{"compound": "NbCo4Al", "space_group": "#216", "method": "GGA-PBEsol", "calculated band-gap energy [eV]": 0.0}
{"compound": "CsKH2O2", "space_group": "P1", "method": "GGA-PBEsol", "volume per atom [Å³/atom]": 16}
{"compound": "LuZn2In", "space_group": "#225", "method": "PET-OMat-S (machine-learned potential)", "K0 [GPa]": 67}
{"compound": "BaCaCu2P2", "space_group": "P-3m1", "method": "LDA", "volume per atom [Å³/atom]": 20}
{"compound": "Ti2InC MAX phase", "system": "uniaxial strain ∥ [0001]: -2.25%, transverse dimensions constant", "method": "PET-OMat-S (machine-learned potential)", "lowest Γ-point phonon frequency excluding acoustic modes (imaginary reported as negative) [1/cm]": 68.99}
{"compound": "α-Si3N4", "method": "GGA-PBEsol", "calculated band-gap energy [eV]": 4.6, "lab value": "optical gap = 5.6 eV (powder, diffuse reflectance edge)"}
{"compound": "Hf8Fe3Ni", "space_group": "#89", "method": "PET-OMat-S (machine-learned potential)", "VRH shear modulus G [GPa]": 25.45, "VRH Young's modulus [GPa]": 71.55, "C11 [GPa]": 188.1, "C12 [GPa]": 143.8, "C13 [GPa]": 78.64, "C33 [GPa]": 174.1}
{"compound": "MgLaNi2P2", "space_group": "P-3m1", "method": "PET-OMat-S (machine-learned potential)", "lowest Γ-point phonon frequency excluding acoustic modes (imaginary reported as negative) [1/cm]": 117.7}